BaGaBO3F2 (P63/m): theory against experiment

Lattice constant c
- calculated, GGA-PBEsol: 9.484 Å
- calculated, r2SCAN meta-GGA: 9.576 Å
- experiment: 9.62 Å (single crystal, single-crystal X-ray diffraction)

Lattice constant a
- calculated, r2SCAN meta-GGA: 4.894 Å
- calculated, GGA-PBEsol: 4.88 Å
- experiment: 4.907 Å (diffraction)

Volume
- calculated, r2SCAN meta-GGA: 12.42 Å³/atom
- calculated, GGA-PBEsol: 12.22 Å³/atom
- calculated, SevenNet-l3i5+D3(BJ) (machine-learned potential): 12.66 Å³/atom
- calculated, r²SCAN+D4: 12.28 Å³/atom
- calculated, r²SCAN+rVV10: 12.18 Å³/atom
- calculated, PET-MAD-S 1.6+D3(BJ) (machine-learned potential): 12.23 Å³/atom
- experiment: 12.54 Å³/atom (diffraction)